Computed values

Mg4ZnO5, (100) film, about 13 Å thick ({211} on the underlying cubic axes), with Sn for the outermost Mg / PBE+D3(BJ) / computed smallest direct gap: 1.205 eV
wurtzite InP (P63mc) / HSE06@PBE / computed smallest direct gap: 1.159 eV [experimental value: InP (P63mc): band gap 1.42 eV (nanostructure, 300 K, photoluminescence)]
ordered W0.5Mo0.5SSe (Cm), ultrathin sheet, 5L / PBE+D3(BJ) / computed smallest direct gap: 1.249 eV [experimental value: W0.5Mo0.5SSe (alloy, P63/mmc): optical gap 1.74 eV (nanostructure, UV-Vis absorbance)]
rock-salt scandium nitride (001), 9.0 Å thick film / BLYP / computed smallest direct gap: 0.248 eV [experimental value: bulk ScN (rock-salt, Fm-3m): smallest direct gap 2.1 eV]
Ga3P2As (I-4m2), (100) surface, 7.8 Å film / DFT-PBEsol / computed smallest direct gap: 1.477 eV
ScInGa2O6 (10-10) (P-3m1), 8.6 Å thick film / PBE+rVV10L / computed smallest direct gap: 1.917 eV
layered hexagonal aluminum nitride / revPBE+D3 / computed smallest direct gap: 3.500 eV [experimental value: AlN (F-43m): smallest direct gap 5.93 eV (film, spectroscopic ellipsometry)]
gamma-indium(III) sulfide (P-3m1), ultrathin sheet, 3L / HSE06@PBE / computed smallest direct gap: 1.624 eV [experimental value: bulk In2S3 (β, I41/amd): smallest direct gap 2.0 eV (300 K, optical)]
orthorhombic GeS (Pnma) / revPBE / computed smallest direct gap: 1.195 eV [experimental value: smallest direct gap 1.7 eV (single crystal, 20 K, photoreflectance)]
wurtzite cadmium telluride (11-20), 9.3 Å thick film / HSE06@PBE / computed smallest direct gap: 2.211 eV [experimental value: CdTe (P63mc): band gap 1.47 eV (film, UV-Vis absorption)]
HfSiO4 (I41/amd), (110) surface, 4.6 Å film / DFT-PBEsol / computed smallest direct gap: 4.043 eV
cristobalite-like boron arsenate (100), 6.9 Å thick film / DFT-PBE / computed smallest direct gap: 3.330 eV
SnGeO4, (100) film, about 10 Å thick ({110} on the underlying tetragonal axes) / revTPSS / computed smallest direct gap: 0.804 eV
BaAg2SnSe4 (I222), (001) surface, 8.6 Å film / HSE06@PBE / computed smallest direct gap: 1.834 eV
ordered W0.5Mo0.5STe (Cm), ultrathin sheet, 1L / DFT (LDA) / computed smallest direct gap: 1.304 eV
Al6SbP2As3 (P31m) / HSE06@PBE / computed smallest direct gap: 2.455 eV
CaHfO2F2 (11-20) (R3m), 5.5 Å thick film / HSE06@PBE / computed smallest direct gap: 6.185 eV
SiGe (R-3m), (10-10) surface, 5.7 Å film, hydrogen-capped / HSE06@PBE / computed smallest direct gap: 2.347 eV
ordered In0.5Al0.5N (I-42d) / DFT (r2SCAN) / computed smallest direct gap: 1.851 eV [experimental value: In0.5Al0.5N (alloy, wurtzite, P63mc): optical gap 2.56 eV (film, sputtered on sapphire, degenerate n-type 10^20-10^21 cm-3, Burstein-Moss shifted)]
Ga2AlAs2Sb (Cm) / HSE06@PBE / computed smallest direct gap: 1.019 eV
PbSnO2 (P4mm), sheet, 1 layer / hybrid DFT (HSE06) / computed smallest direct gap: 3.352 eV
ordered GaSe0.5S0.5 (P3m1), ultrathin sheet, 3L / GLLB-SC / computed smallest direct gap: 2.672 eV
ordered Hg0.5Zn0.5S0.5Se0.5 (11-20) (R3m), 16.3 Å thick film / DFT (r2SCAN) / computed smallest direct gap: 1.158 eV
ordered In0.25Ga0.75Se (Cm), ultrathin sheet, 2L / HSE06@PBE / computed smallest direct gap: 2.093 eV